First-principles data

[EAM (force field)] hexagonal Au3Ag (P-6m2, No. 187): cell volume per atom = 17.0 Å3/atom
[PBEsol] Mg2STe (I-42d) (remark: without LO-TO splitting): top zone-centre optical mode = 332 1/cm
[r²SCAN+SOC] ZrNbGe2Sb2 (P4mm): mean density of states in a window of roughly ±0.2 eV centred on E_F = 0.277 states/eV per atom
[rev-vdW-DF2] trigonal In3TeSeS (P3m1, No. 156): heat of formation = -0.41 eV/atom
[PBEsol] monoclinic Mg3Nb2O8 (C2/m, No. 12) (remark: without LO-TO splitting): top zone-centre optical mode = 841 1/cm
[HSE06] rhombohedral GeBi2Se4 (R-3m, No. 166), at a pressure of 0.5 GPa: theoretical band gap = 0.81 eV
[rMS-RPBEl] tetragonal GdTeCl (P4/nmm, No. 129): hole effective mass (harmonic mean over directions) = 0.307 mₑ, maximum spin magnetic moment on a single atom = 6.827 μ_B
[PET-OMat-S (machine-learned potential)] SrCaPt2Ge6 (Amm2): heat of formation = -0.60 eV/atom
[PET-MAD-S 1.6 (machine-learned potential)] trigonal SrMgZn2Ge2 (P-3m1, No. 164), -1.6% isotropic strain within the (0001) plane: lowest optical-branch frequency at the BZ center (negative for an imaginary mode) = 75.22 1/cm
[r2SCAN] Sr6S5Te (C2/m), on the lattice of Ba6S5Te: lowest optical-branch frequency at the BZ center (negative for an imaginary mode) = 48.79 1/cm
[r2SCAN] monoclinic In3Ga2P4Sb (Cm, No. 8): lowest optical-branch frequency at the BZ center (negative for an imaginary mode) = 58.98 1/cm
[r2SCAN] tetragonal barium peroxide (I4/mmm, No. 139), +3% [001]/[110] shear strain: lowest optical-branch frequency at the BZ center (negative for an imaginary mode) = 169.2 1/cm
[MACE-MPA-0 (machine-learned potential)] tetragonal SrMgZnGa2 (I-4m2, No. 119): cell volume per atom = 22.8 Å3/atom
[r2SCAN] Tl2SrPb2Se4 (C2/m): conduction-band effective mass = 0.39 mₑ
[PBEsol] tetragonal Ba2Au2CoO2Se2 (I4/mmm, No. 139), in the Ba2Ag2CoO2Se2 lattice: net magnetic moment μ = 0.26 μB per atom
[HSE06] monoclinic BaSr3Mg2As4 (Cm, No. 8), in the BaSr3Mg2P4 lattice: theoretical band gap = 1.71 eV
[HSE06] RuAl2 (Fddd), +1.5% uniaxial strain along [010], other dimensions held (remark: without LO-TO splitting): top zone-centre optical mode = 476 1/cm
[MACE-MPA-0 (machine-learned potential)] cubic Na2OsZnC6N6 (Fm-3m, No. 225) (remark: without LO-TO splitting): top zone-centre optical mode = 2164 1/cm
[r2SCAN] tetragonal LaSc4 (I4/mmm, No. 139): mean density of states in a window of roughly ±0.4 eV centred on E_F = 1.741 states/eV per atom, polycrystalline shear modulus in the Voigt-Reuss-Hill approximation = 14.54 GPa, modulus of elasticity (Hill average) = 39.35 GPa, maximum phonon frequency at Γ (simulation cell) = 199.1 1/cm, VRH Poisson's ratio = 0.353, polycrystalline longitudinal elastic wave velocity v_l = 4.064 km/s
[PET-OMAD-S (machine-learned potential)] C14 Be2W (P63/mmc): cell volume per atom = 10.3 Å3/atom
[PBEsol] TaV (P4/nmm), 4 + 4 superlattice: phonon-limited basal-plane resistivity at 300 K = 22.03 μΩ-cm, phonon-limited electrical resistivity ρ_c at 300 K = 36.21 μΩ-cm, EPC constant λ = 1.068, mean free path of electrons at 300 K = 2.354 nm; vs experimental value: Ta0.5V0.5 (alloy, Im-3m): electron–phonon coupling constant 0.558 (by McMillan's formula, McMillan formula)
[PBEsol] orthorhombic Lu2ZnSb (Amm2, No. 38): VRH Poisson's ratio = 0.267, polycrystalline longitudinal elastic wave velocity v_l = 3.731 km/s, speed of sound (shear waves, polycrystal) = 2.104 km/s, Debye characteristic temperature from elastic data = 245.6 K
[PBE0] rhombohedral Sc3In2Al2N7 (R-3m, No. 166), -1% isotropic strain within the (0001) plane: cell volume per atom = 10.6 Å3/atom
[HSE06] ScAlN2 (R-3m), +4.5% shear strain between [1-100] and [11-20]: theoretical E_g^dir = 3.804 eV
[PBEsol] Zn2GeSiN4 (Pm): cell volume per atom = 11.0 Å3/atom
[PET-MAD-S 1.6+D3(BJ) (machine-learned potential)] tetragonal NaAg4Cl5 (I4/mmm, No. 139), +0.75% uniaxial deformation along [001]: lowest optical-branch frequency at the BZ center (negative for an imaginary mode) = 12.79 1/cm
[HSE06] rhombohedral NaLi2BiI6 (R3, No. 146): lowest optical-branch frequency at the BZ center (negative for an imaginary mode) = 34.74 1/cm
[MS2] SrPdP (I41md), -1.5% uniaxial strain along [100], other dimensions held: mean density of states in a window of roughly ±0.2 eV centred on E_F = 0.411 states/eV per atom, E_strain = 2.091 meV atom⁻¹, stress along the uniaxial loading direction (positive for tension) = -1.847 GPa
[r2SCAN] trigonal InGa2N2As (P3m1, No. 156), at a pressure of 5 GPa (remark: without LO-TO splitting): top zone-centre optical mode = 666 1/cm
[PBEsol] tetragonal NaAgCdSnO4 (I-4, No. 82): heat of formation = -1.11 eV/atom
[HSE06] Au2InBS4 (I-4): theoretical band gap = 1.04 eV
[AM05] KRbRuO2Cl4 (I-4m2) (remark: doubtful: the cell and its end members may not have kept one structure): excess enthalpy over a mechanical mixture of I4/mmm Rb2RuO2Cl4 and I4/mmm K2RuO2Cl4 = 2.054 meV atom⁻¹